compound	space group	case	method	remark	c-axis phonon thermal conductivity κph at T = 300 K [W/m·K]	observed
Al3PAs2	I-4m2	at 3 GPa	r2SCAN	doubtful: two programs disagree under PBEsol	50.64	-
anatase TiO2	-	-	PBEsol	doubtful: two programs disagree under PBEsol	5.551	TiO2 (I41/amd): thermal conductivity 4.3 W/(m K) (film, 345 nm, along c, 295 K, time-domain thermoreflectance)